Calculated properties

Calculations on Pb4Ga4GeS12 in P-421c with r²SCAN0 yield a mean atomic volume of 24 Å³ per atom. As measured, it has a volume of 23.43 Å³/atom (293 K, diffraction).

Calculations on α-Bi2Te3 with AM05 (remark: it relaxed far from the starting structure) yield a mean atomic volume of 50 Å³ per atom. As measured, Bi2Te3 (R-3m) has a volume of 33.87 Å³/atom (diffraction).

Calculations on C1b MnPtSn with r²SCAN yield a mean atomic volume of 20 Å³ per atom. When it is measured, the volume is 20.48 Å³/atom (diffraction).

Calculations on BaCoF4 in Cmc21 with r²SCAN0 yield a mean atomic volume of 15 Å³ per atom. Experimentally, BaCoF4 (Cmc21) has a volume of 15.11 Å³/atom (296 K, diffraction).

With optB88-vdW, we obtain for fluorite UO2 a mean atomic volume of 13 Å³ per atom. Measurements on UO2 (Fm-3m) find a volume of 13.63 Å³/atom (diffraction).

With revPBE+D3, we obtain for MoB-type WB a mean atomic volume of 10 Å³ per atom. In experiments on WB (I41/amd), the volume is 10.27 Å³/atom (diffraction).

With r²SCAN+D3, we obtain for Pt2B in P63/mmc a mean atomic volume of 13 Å³ per atom.

Calculations on Tl-2212 (Tl2Ba2CaCu2O8) with optB88-vdW yield a mean atomic volume of 15 Å³ per atom. Measurements on it find a volume of 14.52 Å³/atom (diffraction).

Calculations on perovskite BaZrS3 with r²SCAN yield a mean atomic volume of 25 Å³ per atom.

Calculations on Fe2Ge3 in P-4c2 with OFR2 yield a mean atomic volume of 13 Å³ per atom.

With revPBE, we obtain for rock-salt ScN a mean atomic volume of 12 Å³ per atom. Experiment gives it a volume of 11.46 Å³/atom (diffraction).

With revPBE, we obtain for Cd2SnO4 in Pbam a mean atomic volume of 14 Å³ per atom. Experiment gives it a volume of 12.51 Å³/atom (diffraction).